First-principles data

Zr₄B₄BiS (space group P6̄m2, No. 187) by DFT-PBEsol → theoretical band gap 0.00 eV
Nb₂BAs (space group P6₃/mmc, No. 194) by DFT-r2SCAN → theoretical band gap 0.00 eV
TlYSiO₄ (space group Pnma, No. 62) by DFT-HSE06 → theoretical band gap 3.97 eV
antimony arsenide (SbAs) (space group Pnma, No. 62) by DFT-r2SCAN → theoretical band gap 0.23 eV [experimental value: SbAs (R3m): band gap = 0 eV (metallic, no gap)]
6H-rubidium magnesium hydride by DFT-HSE06 → theoretical band gap 3.64 eV
YRhN2 (space group R-3m) by DFT-HSE06 → theoretical band gap 2.32 eV
Cs₄Cd₂GeSiTe₈ (space group Pca2₁, No. 29) by DFT-HSE06 → theoretical band gap 1.91 eV
IrSiTe (space group P2₁/c, No. 14) by HSEsol → theoretical band gap 1.63 eV